Simulation summary

## Lu5Sn3O [Fmmm], P_O, 1 of 4 replaced
r2SCAN+SOC results
DOS within ~0.4 eV of EF: 0.557 states/eV per atom

## NiAs-type TiS, substitutional vanadium on the Ti site, 1 of 18 replaced
LDA results
DOS within ~0.4 eV of EF: 0.661 states/eV per atom

## Ti3WMo2B4 [Amm2], V_B^0 (site 1 of 3), 30-atom simulation cell
r2SCAN+SOC results
DOS within ~0.4 eV of EF: 0.418 states/eV per atom

## TaTiNb22 [C2/m]
PET-OMat-S (machine-learned potential) results
atomic volume: 18.2 Å^3/atom

## YCuSi [P-6m2]
r2SCAN results
atomic volume: 18.8 Å^3/atom
experiment: YCuSi (P63/mmc): volume = 18.49 Å³/atom (diffraction)

## Si2As2O [Cmc21]
r2SCAN results
formation energy: -0.77 eV/atom

## Zr2Pt2GaBi [I-42d]
PET-OMAD-S (machine-learned potential) results
atomic volume: 20.9 Å^3/atom

## HfTi2VO8, (001) surface slab, roughly 10 angstroms thick, using the ordered phase's crystallographic axes, outermost oxygen atoms replaced by sulfur
HISS results
largest local magnetic moment (spin contribution): 1.593 μB

## Y5CuIn4 [P4/mmm], (110) surface plane, 7.4 Å thick
r2SCAN results
electron work function: 3.63 eV

## Mg2SiO4 [Fd-3m], Co_Si, 1 of 8 replaced
CAM-B3LYP results
remark: doubtful
theoretical largest Eg near the Fermi energy: 6.217 eV
experiment: undoped Mg2SiO4 (forsterite, Pnma): band gap = 8.8 eV (298 K, approximate value)

## Hf2ZrIrN [Cmcm], Ru substituting for Ir, 1 in 6
HSE06 results
DOS within ~0.4 eV of EF: 0.326 states/eV per atom

## Ga2PSb [P3m1], (11-20) surface plane, 4.1 Å thick
LDA results
remark: doubtful: it includes the strain energy of another functional's geometry
surface energy: 0.51 J m⁻²